Simulation summary

At the DFT (PBEsol) level, a (100) slab of SrYSe2F (P4/nmm, No. 129) (6.1 Å thick layer) shows a VBM depth below vacuum of 4.9 eV.
According to DFT (PBEsol), Al at the As position in a sheet of Co2AsTe2 (1-in-7 replacement) (remark: doubtful) has a work function φ of 4.7 eV.
According to SevenNet-l3i5 (machine-learned potential), Sc6InN7 (I4/mmm, No. 139) has a ΔHf of -1.6 eV/atom.
Experimentally, Bi2S3 (Pnma) has a density of 6.57 g/cm³ (bismuthinite, average for natural mineral samples) and a = 11.354, b = 3.991, c = 11.188 Å (diffraction, on the paper's own axes). According to HSE06+D3, stibnite-type Bi2S3 has a calculated density of 6.807 g/cm³, an average nearest-neighbour interatomic distance of 2.628 angstrom, an a-axis lattice constant of 11.42 angstrom, a b lattice parameter of 3.964 angstrom, a c lattice constant of 11.08 angstrom and a mean interatomic distance between bismuth and its 3 nearest neighbouring atoms of 2.667 angstrom.
At the DFT (PBEsol) level, In3GaTeS3 (Pm) shows a ΔHf of -0.4 eV/atom.
At the DFT (PBEsol) level, Pb at the In position in InSnSb (P3m1, No. 156) (1-in-9 replacement) (remark: doubtful) shows an average DOS within approximately ±0.4 eV of the Fermi level of 0.506 states/eV per atom.
At the PBEsol+U level, Sb at the S position in ordered Mg0.25Hg0.25Zn0.5S (I-42m, No. 121) (1-in-16 replacement) (remark: doubtful) shows a total spin moment ms of the cell of 0.333 μ_B and a largest single-site spin moment (m_max) of 0.081 μ_B.
At the r2SCAN+D3(BJ) level, neutral interstitial P in YZrP2 (R-3m, No. 166) (28-atom supercell, referenced to the pure elements) shows a formation energy of 3.6 eV.
According to HSE06 hybrid DFT, a (11-20) slab of BaYPt2P2 (P-3m1, No. 164) (8.2 Å thick layer) has a work function φ of 3.8 eV.
According to HSE06 hybrid DFT, the (001) surface of CaNi4Sn6 (I-42m) (4.7 Å film) has an average DOS within approximately ±0.2 eV of the Fermi level of 0.399 states/eV per atom.
According to r2SCAN+D3(BJ), a neutral Cl vacancy defect in SbTeCl (P3m1, No. 156) (27-atom supercell, referenced to the pure elements) has a formation energy of 2.2 eV.
According to r2SCAN meta-GGA, Mn at the vanadium position (next to 8 V) in V7Ru (Im-3m, No. 229) (1-in-28 replacement) has a substitution energy E_sub of -0.2 eV.
At the r2SCAN+D3(BJ) level, a sheet of V2Te3 (C2/m) (1 layer) shows a ΔHf of -0.3 eV/atom.
According to DFT-LDA, LaScO3 (R3c, No. 161) (remark: doubtful: the cell and its end members may not have kept one structure) has a ΔH_mix relative to La2O3 (R-3c) and Sc2O3 (R-3c) of -90.66 meV/atom.
According to r2SCAN meta-GGA, a neutral V-on-Mn antisite in ZrVMn4 (F-43m) (24-atom cell) (remark: doubtful) has an average DOS within approximately ±0.4 eV of the Fermi level of 0.829 states/eV per atom, a spin polarization near the Fermi level of 21.58 %, a total spin moment ms of the cell of 17.21 μ_B and a largest single-site spin moment (m_max) of 1.993 μ_B.
According to r2SCAN+D3(BJ), a (110) slab of NaCaP (F-43m, No. 216) (9.5 Å thick layer) has a conduction band minimum below the vacuum level of 2.3 eV.
According to HSE06 hybrid DFT, Pb substituting for Ba in BaCN2 (R-3c) (1 in 12) has a substitution energy E_sub of 4.1 eV.
According to r2SCAN+rVV10, the (100) surface of LiO3 (Imm2) (4.1 Å film) has an average DOS within approximately ±0.2 eV of the Fermi level of 0.660 states/eV per atom.
At the MACE-MPA-0 (machine-learned potential) level, SrLa5Au6 (Cmmm, No. 65) shows an incompressibility of 58 GPa.
According to DFT (PBEsol), W substituting for Mo in MgMoIr2 (P4/mmm) (1 in 8) has a substitution energy E_sub of -0.1 eV.
According to DFT-LDA, the (110) surface of CdHg2Te3 (F222) (9.0 Å film) has a work function φ of 4.6 eV.
According to DFT-LDA, NiCuAg5Zn (Pmmm, No. 47) (remark: doubtful: it includes the strain energy of another functional's geometry) has a ΔHf of 0.1 eV/atom.
At the GW (G₀W₀@r2SCAN) level, Li3IrO4 (P-1, No. 2) shows a calculated gap between the highest occupied and lowest unoccupied levels of 2.009 eV.
At the HISS+SOC level, a (110) slab of TaOsSb (approximately 13 Å thick, indexed in the ordered unit cell, with P on the outermost Sb sites) shows a work function φ of 4.2 eV.
At the DFT-LDA level, YNiP2 (I-4m2, No. 119) shows an average DOS within approximately ±0.4 eV of the Fermi level of 0.340 states/eV per atom.
According to HSE06 hybrid DFT, Sn at the In position (site 4 of 6) in In6AlSb7 (Cm, No. 8) (1-in-18 replacement) has a calculated widest band gap in the vicinity of the Fermi level of 0.237 eV and a calculated gap between the highest occupied and lowest unoccupied levels of 0.000 eV.
At the vdW-DF level, Zn at the Cu position in Cu2HgSiS2Te2 (C2, No. 5) (1-in-8 replacement) (remark: doubtful: it includes the strain energy of another functional's geometry) shows a substitution energy E_sub of -0.1 eV.
At the rev-vdW-DF2 level, a (100) slab of CsCuF3 (I4/mcm, No. 140) (9.7 Å thick layer) shows a work function φ of 5.7 eV.
According to AM05, a neutral Sb vacancy defect in BaCaSb (P4/nmm, No. 129) (24 atoms per supercell) has an average DOS within approximately ±0.4 eV of the Fermi level of 1.212 states/eV per atom.
At the GLLB-SC level, tetragonal H4NI shows an effective mass of electrons of 0.34 m_e.
According to DFT (PBEsol), a neutral B vacancy defect (site 2 of 3) in URuB4 (Cmmm, No. 65) (24 atoms per supercell) has an avg. 1NN radial relaxation around the defect (+ outward, − inward) of 0.148 angstrom and a largest host-atom relaxation distance of 0.151 angstrom.
According to mBEEF, a neutral Mo-on-Cr antisite in Mo7Cr (R-3m) (32-atom cell, Cr-rich) (remark: doubtful: it includes the strain energy of another functional's geometry) has a formation energy of -0.8 eV.